Simulation summary

GaScSeTe$_{2}$ (Pnma, orthorhombic) was studied in DFT-r2SCAN, where its net magnetization equals 0.00 μB/atom. the yttrium vanadium oxide YV$_{3}$O$_{9}$ (C2/c, monoclinic) was studied in DFT-r2SCAN, where its self-trapping energy of the hole polaron equals 0.70 eV and its hole polaron level above the VBM equals 1.71 eV. The (10-10) surface of Ti2Ta2AlC3 (P63mc) was studied in DFT-r2SCAN, where its surface formation energy equals 2.13 J m⁻². intermetallic FeCo$_{4}$Al (C2/m, monoclinic) was studied in DFT-r2SCAN, where its E$_{form}$ equals -0.21 eV/atom. MoO$_{6}$Te (P2/c, monoclinic) was studied in r2SCAN+U, where its net magnetization equals 0.00 μB/atom. calcium carbodiimide (P6$_{3}$/mmc, hexagonal) was studied in r2SCAN+rVV10, where its calculated band gap equals 3.90 eV. Within r2SCAN+rVV10, mercury(II) sulfide (I4$_{1}$32, cubic) is found to have a cell volume per atom of 27.5 Å^3/atom. In the lab, HgS (F-43m) shows a volume of 25.05 Å³/atom (diffraction). Within DFT-r2SCAN, the (012) surface plane of indium tin oxide In$_{2}$SnO$_{5}$ (Pnma, orthorhombic) is found to have a surface formation energy of 1.07 J m⁻². Within DFT-r2SCAN, the (01-12) surface of Ga5Al3GeO14 (R3) is found to have a surface formation energy of 1.46 J m⁻². Ba3CrNb32O56 (Pm) was studied in DFT-r2SCAN (remark: the magnetic order is undecided), where its net magnetization equals 0.04 μB/atom. The (0001) surface plane of Mg$_{11}$(CN$_{2}$)$_{9}$(OH)$_{2}$Cl$_{2}$ (P$\bar{3}$m1, trigonal) was studied in DD-RSH-CAM, as a correction to r2SCAN+rVV10, where its DD-RSH-CAM ionization energy (IE) of the lowest-energy facet equals 4.20 eV and its DD-RSH-CAM electron affinity equals -0.08 eV. Within r2SCAN+rVV10, the bismuth magnesium aluminum telluride BiMg$_{4}$Al$_{5}$Te$_{10}$ (P1, triclinic) is found to have a K$_{0}$ of 32 GPa. AsB$_{2}$P (P$\bar{4}$m2, tetragonal) was studied in r2SCAN+rVV10, where its cell volume per atom equals 12.6 Å^3/atom. AsInLaN (P6$_{3}$mc, hexagonal) was studied in DFT-HSE06, where its calculated band gap equals 2.03 eV. The (010) surface plane of intermetallic La$_{2}$Tl (Pnma, orthorhombic) was studied in DFT-r2SCAN, where its CH$_{4}$ adsorption energy ΔE$_{ads}$ in the molecular state from r2SCAN equals -0.20 eV. intermetallic Y$_{4}$ZrNi$_{25}$ (Cmmm, orthorhombic) was studied in DFT-r2SCAN, where its maximum local magnetic moment equals 0.52 μ_B, its magnetisation μ$_{0M}$ equals 0.27 T, its spin polarization ratio at the Fermi energy (absolute value) equals 48 % and its energy advantage of parallel spin alignment over the best alternative arrangement equals 8 meV per magnetic atom.